crystal & symmetry & case & functional & volume [Å^3/atom] & lab value \\
\hline
PdPtAu$_2$ & No. 187 & superlattice with 2/2 periodicity & GGA-PBEsol & 16 & - \\
Si2N2O & Cmc21 & - & PET-MAD-S 1.6 (machine-learned potential) & 12 & volume = 11.70 Å³/atom (diffraction) \\